MnO4Zn2 in P4_322, #95 | r2SCAN+U | band gap pressure coefficient 15.7 meV/GPa | theoretical volume deformation potential of the band gap aV -2.89 eV | theoretical direct-gap volume deformation potential aV -3.01 eV | relative change in magnetic moment per unit volumetric strain, (dM/M)/(dV/V) 0.49 | bulk modulus (K) 184 GPa
As2Sr4Te in Fd-3m, #227 | r2SCAN+rVV10 | band gap pressure coefficient 13.0 meV/GPa | theoretical volume deformation potential of the band gap aV -0.40 eV | theoretical direct-gap volume deformation potential aV -0.47 eV | bulk modulus (K) 30.7 GPa
BaCuF5 in C2/m, #12 | r2SCAN meta-GGA | band gap pressure coefficient 12.2 meV/GPa | theoretical volume deformation potential of the band gap aV -0.67 eV | theoretical direct-gap volume deformation potential aV -0.76 eV | relative change in magnetic moment per unit volumetric strain, (dM/M)/(dV/V) 0.04 | bulk modulus (K) 54.9 GPa
F6MgTi in Fm-3m, #225 | r2SCAN meta-GGA | band gap pressure coefficient 29.7 meV/GPa | theoretical volume deformation potential of the band gap aV -2.55 eV | theoretical direct-gap volume deformation potential aV -2.55 eV | bulk modulus (K) 85.9 GPa
beta-Li3Sb | r2SCAN meta-GGA | band gap pressure coefficient 13.7 meV/GPa | theoretical volume deformation potential of the band gap aV -0.46 eV | theoretical direct-gap volume deformation potential aV -6.63 eV | bulk modulus (K) 33.6 GPa
B2Li3O6Y in P2_1/c, #14 | r2SCAN meta-GGA | band gap pressure coefficient 63.9 meV/GPa | theoretical volume deformation potential of the band gap aV -5.57 eV | theoretical direct-gap volume deformation potential aV -5.67 eV | bulk modulus (K) 87.2 GPa
FLaO3Se in P2_1/c, #14 | r2SCAN meta-GGA | band gap pressure coefficient 1.5 meV/GPa | theoretical volume deformation potential of the band gap aV -0.10 eV | theoretical direct-gap volume deformation potential aV 0.09 eV | bulk modulus (K) 62.1 GPa
LiMnO4P in Cmcm, #63 | r2SCAN+U | band gap pressure coefficient 16.1 meV/GPa | theoretical volume deformation potential of the band gap aV -1.82 eV | theoretical direct-gap volume deformation potential aV -0.64 eV | relative change in magnetic moment per unit volumetric strain, (dM/M)/(dV/V) 0.07 | bulk modulus (K) 114 GPa
BiCaPSr2 in P4/mmm, #123 | r2SCAN+rVV10 | band gap pressure coefficient 50.7 meV/GPa | theoretical volume deformation potential of the band gap aV -1.83 eV | theoretical direct-gap volume deformation potential aV -1.83 eV | bulk modulus (K) 36.1 GPa
MgS3Sr2 in Pnma, #62 | r2SCAN meta-GGA | band gap pressure coefficient -37.2 meV/GPa | theoretical volume deformation potential of the band gap aV 1.84 eV | theoretical direct-gap volume deformation potential aV 1.84 eV | bulk modulus (K) 49.5 GPa
F6HfZn in R-3, #148 | r2SCAN meta-GGA | band gap pressure coefficient 18.4 meV/GPa | theoretical volume deformation potential of the band gap aV -0.17 eV | theoretical direct-gap volume deformation potential aV 0.83 eV | bulk modulus (K) 9.3 GPa
AlLaO3 in P-1, #2 | r2SCAN meta-GGA | band gap pressure coefficient 53.5 meV/GPa | theoretical volume deformation potential of the band gap aV -5.61 eV | theoretical direct-gap volume deformation potential aV -6.60 eV | bulk modulus (K) 105 GPa; vs measured: AlLaO3 (rhombohedral perovskite, R-3c): bulk modulus 177 GPa (XRD)
Dy2O2S in P-3m1, #164 | r2SCAN meta-GGA (remark: 4f levels left out) | band gap pressure coefficient 17.6 meV/GPa | theoretical volume deformation potential of the band gap aV -2.32 eV | theoretical direct-gap volume deformation potential aV -3.37 eV | bulk modulus (K) 132 GPa
CaFe2O24P6Ti2 in R3, #146 | r2SCAN+U | band gap pressure coefficient 87.6 meV/GPa | theoretical volume deformation potential of the band gap aV -4.90 eV | theoretical direct-gap volume deformation potential aV -4.98 eV | relative change in magnetic moment per unit volumetric strain, (dM/M)/(dV/V) 0.86 | bulk modulus (K) 55.9 GPa
F6KNb in P4_2/mcm, #132 | r2SCAN meta-GGA | band gap pressure coefficient 0.4 meV/GPa | theoretical volume deformation potential of the band gap aV -0.01 eV | theoretical direct-gap volume deformation potential aV 0.12 eV | bulk modulus (K) 21.9 GPa
C2F6O6S2Zn in R-3, #148 | r2SCAN+rVV10 | band gap pressure coefficient 80.5 meV/GPa | theoretical volume deformation potential of the band gap aV -1.63 eV | theoretical direct-gap volume deformation potential aV -0.05 eV | bulk modulus (K) 20.3 GPa